tetragonal CoPt₂Fe in P4/mmm, tetragonal
functional: PBE
density ρ: 15.21 g cm⁻³
mean nearest-neighbor separation: 2.683 Å
a-axis lattice constant: 3.828 Å
c: 3.762 Å
mean distance d_avg of the 12 nearest atoms from the Pt site: 2.691 Å

monoclinic Hf₅NbN₆ in P2/m, monoclinic
functional: PBEsol
density ρ: 13.22 g cm⁻³
mean nearest-neighbor separation: 2.221 Å
a-axis lattice constant: 5.492 Å
b lattice parameter: 3.162 Å
c: 7.736 Å
β angle of the conventional unit cell: 90.05 °

tetragonal TiW₃Co₈ in P4̄m2, tetragonal
functional: PBEsol
density ρ: 12.64 g cm⁻³
mean nearest-neighbor separation: 2.437 Å
a-axis lattice constant: 4.634 Å
c: 6.549 Å
mean distance d_avg of the 16 nearest atoms from the W site: 2.744 Å

hexagonal HfMn₆Sn₆ in P6/mmm, hexagonal
functional: PBEsol
density ρ: 9.396 g cm⁻³
mean nearest-neighbor separation: 2.699 Å
a-axis lattice constant: 5.315 Å
c: 8.817 Å
mean distance d_avg of the 20 nearest atoms from the Hf site: 3.272 Å
experiment: a = 5.449, c = 8.977 Å (300 K, neutron powder diffraction)

SrAl2ZrO6 in R32
functional: PBE
density ρ: 5.186 g cm⁻³
mean nearest-neighbor separation: 1.976 Å
a-axis lattice constant: 5.311 Å
c: 12.93 Å
mean distance d_avg of the 3 nearest atoms from the Zr site: 2.076 Å

rocksalt PbS, uniaxial [001] strain of +0.75%
functional: PBEsol
density ρ: 7.674 g cm⁻³
mean nearest-neighbor separation: 2.950 Å
shortest bond length from S to its first coordination sphere: 2.950 Å
longest center-to-vertex distance in the S coordination polyhedron: 2.974 Å
average Poisson strain: -0.071 %
experiment: unstrained PbS (galena, Fm-3m): density 7.6 g/cm³

hexagonal Zn₂PCl in P6̄m2, hexagonal
functional: r2SCAN
density ρ: 4.045 g cm⁻³
mean nearest-neighbor separation: 2.442 Å
a-axis lattice constant: 4.230 Å
c: 5.223 Å
mean distance d_avg of the 5 nearest atoms from the Cl site: 2.510 Å

rhombohedral CaTiO₃ in R3̄, rhombohedral
functional: PBEsol
density ρ: 3.767 g cm⁻³
mean nearest-neighbor separation: 1.960 Å
a-axis lattice constant: 5.273 Å
c: 14.93 Å
mean distance d_avg of the 6 nearest atoms from the Ca site: 2.339 Å
experiment: CaTiO3 (Pnma): density 3.98 g/cm³ (298 K)